compound, symmetry, method, result, experimental value
monoclinic Cr5Te8, -, PBE, formation energy -0.2 eV per atom, -
F4 Mg1 Sr1, Cmc2_1, HSE06, calculated least direct gap 9.07 eV; density 3.85 g/cm³; energy above competing phases 22 meV/atom, "F4 Mg1 Sr1 (Cmcm): density = 3.9 g/cm³ (X-ray density, X-ray powder diffraction)"
Cl4 S1, P-1, r²SCAN+D4, static dielectric constant 8, -
SrCdO2, Pmmm, HSE06, formation energy -1.9 eV per atom, -
Li6 O8 Zn5, P1, r2SCAN, calculated band gap 2.5 eV, -
Al2 Eu1 Pd1, Cmcm, r2SCAN, largest atomic moment 6.78 μB; magnetisation 0.99 T; size of the spin polarisation at Fermi level 48 %; lead of parallel spins over the best other order 2 meV per magnetic atom, -
Li1 N1 Ni1, P-6m2, PBEsol, density 3.56 g/cm³; states at Fermi level 0.54 per eV per atom, -
Li4 S4 Sn1, I4_1, r2SCAN, net magnetic moment 0.0 μB per atom, -
C14 CeOs2, P63/mmc, r2SCAN, volume 18 Å³ per atom, -
Ge3 Na2 O6, R-3, r2SCAN, net magnetic moment 0.0 μB per atom, -
Ca2 Pd5 Zn12, Cm, r2SCAN, net magnetic moment 0.0 μB per atom, -
9R-CsNiF3, -, r²SCAN+U, calculated band gap 5.0 eV, -
F3 Li1 V1, R32, "r²SCAN+rVV10, Reuss's bound at 300 K", Reuss bulk modulus at 300 K by r2SCAN 68 GPa, -
Li1 O2 Ti1, Fddd, r²SCAN+U, net magnetic moment 0.0 μB per atom, -
S3 Tm2, P-1, r2SCAN, volume 24 Å³ per atom, S3 Tm2 (R-3c): volume = 24.11 Å³/atom (diffraction)
As1 Na2 Rh1, Cmcm, r2SCAN, volume 21 Å³ per atom, -
Cr1 Hf1 O4 Rb2, P2/m, r2SCAN, density 6.20 g/cm³; energy above competing phases 139 meV/atom; cohesive energy 5.23 eV/atom, -
Ba1 In2 Sb2, P6_3/mmc, r2SCAN, net magnetic moment 0.0 μB per atom, -
F6 Li2 Si1, P312, PBE, volume 10 Å³ per atom, -
As1 Fe2 Mn1, Cmcm, r2SCAN, density 7.12 g/cm³; cohesive energy 4.05 eV/atom; states at Fermi level 0.323 per eV per atom, -
NaH2BS3O12, C2, "G0W0@r²SCAN, before the exciton", "calculated band gap by G0W0, before the exciton 10.46 eV", -
LiZrRuIn, F-43m, r2SCAN, volume 17 Å³ per atom, -
O4 Rh1 V1, I4_1md, r2SCAN, density 5.96 g/cm³; cohesive energy 5.41 eV/atom, -
Mo2 O6 V3, C2/m, r²SCAN+U, largest atomic moment 2.14 μB; magnetisation 0.29 T; lead of parallel spins over the best other order -295 meV per magnetic atom, -
Hf1 Ir3, P6_3/mmc, PBE, formation energy -0.7 eV per atom, -
Al3 Co4 Cu2 Hf3, P-3m1, r2SCAN, formation energy -0.5 eV per atom, -
La1 Rh5, P6/mmm, r2SCAN, formation energy -0.3 eV per atom, -
Au3 Mn6 Y1, P4/mmm, r2SCAN, largest atomic moment 4.07 μB; magnetisation 0.00 T; size of the spin polarisation at Fermi level 0.0 %; lead of parallel spins over the best other order -220 meV per magnetic atom, -
As1 Br1 Cd3 Se4, P6_3mc, r²SCAN+D4, volume 28 Å³ per atom, -
K1 Nb1 Ni2 O6, P312, HSE06, calculated band gap 2.8 eV, -
B6 La2 Ni9, R-3m, PBE, net magnetic moment 0.0 μB per atom, -
ilmenite-type NiMnO3, R-3, r²SCAN+U+rVV10, calculated band gap 2.2 eV, "NiMnO3 (rhombohedral, R-3): band gap = 2.2 eV (nanostructure, UV-visible absorption)"